PBE+D3(BJ) run on SnSSe in P-3m1 (remark: without LO-TO splitting) finished: highest optical phonon frequency at Γ = 322 cm-1
GGA-PBEsol run on cubic strontium fluoride in Fm-3m, +1% biaxial strain parallel to (110) finished: frequency of the lowest Γ-point optical mode (negative values denote imaginary frequencies) = 203.4 cm-1, mean clamped-ion dielectric constant = 2.272, static refractive index n(0) averaged over directions = 1.507; vs experiment: unstrained SrF2 (Fm-3m): refractive index = 1.438 (at 589 nm, 298 K); unstrained SrF2 (fluorite, Fm-3m): electronic permittivity = 2.07 (80 K)
GGA-PBEsol run on LiRuN in P63mc, +1.6% biaxial strain in the (0001) plane finished: calculated minimum direct energy gap = 0.971 eV
LDA run on SiSn in Pmma, uniaxial strain ε = -3% along [010] finished: mean atomic volume = 25.8 A^3/atom
LAK run on LaYAl2O6 in R32 (remark: doubtful: it includes the strain energy of another functional's geometry) finished: heat of formation = -3.63 eV per atom
WC run on Cd4HgS5 in Imm2 finished: orientationally averaged effective hole mass (harmonic average) = 0.208 m0
GGA-PBEsol run on Fe3PtPd4 in P4/mmm, in the Fe3PtNi4 lattice finished: total magnetic moment per atom = 1.23 μ_B/atom
rev-vdW-DF2 run on Tl2GeCl3I3 in R3m, +3% biaxial strain parallel to (0001) finished: perpendicular strain ε⊥ along the (0001) normal = -1.705 %
GGA-PBEsol run on L11 CoPt in R-3m finished: density of states within about 0.2 eV of the Fermi energy = 1.089 states/eV per atom, avg. Fermi velocity vF = 3.843 10⁵ m/s, near-EF spin polarization = -64.98 %, maximum atom-resolved spin moment = 1.913 μB; vs experiment: CoPt (CuAuI type, P4/mmm): ordered moment = 1.6 μB (for Co, atomically ordered)
LDA run on PtPdSi2 in Pmn2_1 (remark: doubtful: it includes the strain energy of another functional's geometry) finished: energy relative to the P21/m ordering = 2.916 meV/atom
HSE06@PBE run on β-lutetium pyrosilicate, +2% biaxial strain parallel to (001) finished: calculated minimum direct energy gap = 6.399 eV; vs experiment: unstrained Lu2Si2O7 (C2/m): optical gap = 7.15 eV (10 K, exciton peak in synchrotron VUV luminescence excitation)
GGA-PBEsol run on NiZnTi2O6 in R3 (remark: doubtful) finished: electron effective mass = 2.81 m0
LDA run on Sn4C3Ge in P3m1, -2.4% biaxial strain parallel to (11-20) finished: calculated electronic band gap = 0.00 eV
r²SCAN run on TiNb3CN3 in P4/mmm, +2% biaxial strain parallel to (001) finished: perpendicular strain ε⊥ along the (001) normal = -1.182 %
MACE-MPA-0 (machine-learned potential) run on CdMn2ZnTe4 in Pm finished: mean atomic volume = 33.1 A^3/atom
GGA-PBE run on BiSb6 in C2/m finished: density of states within about 0.2 eV of the Fermi energy = 0.506 states/eV per atom